Calculated properties

GaP (space group R3̄m) by GFN1-xTB (tight binding) -> B0 59 GPa [measured: GaP (F-43m): bulk modulus 88.7 GPa]
TiWO₄ (space group Cmmm), +2.25% uniaxial strain along [001] by DFT-LDA -> maximum first-shell W–neighbour separation r_max 2.005 Å, avg. transverse strain εT -0.699 %
FeB-type PtY, +2.4% uniaxial strain along [001], other dimensions held by r2SCAN meta-GGA -> density of states N(E) averaged over approximately EF ± 0.2 eV 0.598 states/eV per atom, energy relative to the unstrained structure 6.144 meV/atom, σ (uniaxial, tension positive) 3.627 GPa
PbBa (space group Cmcm), +0.8% biaxial strain in the (001) plane by DFT (PBEsol) -> density of states N(E) averaged over approximately EF ± 0.2 eV 0.447 states/eV per atom, energy relative to the unstrained structure 0.922 meV/atom, mean biaxial stress (tension positive) 0.438 GPa
ordered Hf₁.₅Zr₁.₅N₂ (space group C2/m), +3% uniaxial strain along [001] by PET-OMAD-S (machine-learned potential) -> energy relative to the unstrained structure 10.71 meV/atom, σ (uniaxial, tension positive) 8.174 GPa
BaSrTi2O6 (space group Imm2), -0.75% biaxial strain in the (001) plane by DFT (PBEsol) -> theoretical minimum vertical band gap 2.030 eV [measured: BaSrTi2O6 (alloy, Pm-3m): smallest direct gap 3.96 eV (film, optical transmittance)]
HfO₂ (space group P4₂/nmc), +1% uniaxial strain along [001] by GW (G0W0 from PBE) -> theoretical minimum vertical band gap 6.237 eV [measured: unstrained HfO2 (monoclinic, P21/c): smallest direct gap 5.61 eV (powder, 300 K, diffuse reflectance)]
Mg₄PI₅ (space group P6̄2m) by r2SCAN meta-GGA (remark: without LO-TO splitting) -> highest optical phonon frequency at Γ 391 cm^-1
zircon-type CrCaO₄, +0.75% biaxial strain in the (001) plane by DFT (PBE) -> cell volume per atom 14.3 Å3/atom [measured: unstrained CrCaO4 (I41/amd): volume 13.89 Å³/atom (diffraction)]
MgSr₂BaGe₂O₈ (space group P3̄m1) by r2SCAN meta-GGA (remark: without LO-TO splitting) -> highest optical phonon frequency at Γ 835 cm^-1
LiNa₂Te₃ (space group Cmcm) by PBEsol+D3(BJ) -> cell volume per atom 27.2 Å3/atom
tetragonal TiPbO₃ (space group P4mm), +0.8% biaxial strain in the (001) plane by GW (G0W0 from PBE) -> theoretical band gap 3.19 eV
tetragonal spinel NbZnLiO₄, +1.6% uniaxial strain along [001] by DFT (PBEsol) -> electron effective mass 0.88 m_0
Zn4InGaO7 (space group P63/mmc) by DFT (PBEsol) (remark: doubtful: it includes the strain energy of another functional's geometry) -> ΔEf -1.62 eV atom⁻¹
ZrNbO4 (space group P4/mmm), +0.8% uniaxial strain along [001] by DFT (PBEsol) -> density of states N(E) averaged over approximately EF ± 0.2 eV 0.746 states/eV per atom
ordered Ta₀.₂₅Nb₀.₇₅C (space group P6̄m2) by CHGNet 0.3.0 (machine-learned potential) -> cell volume per atom 13.4 Å3/atom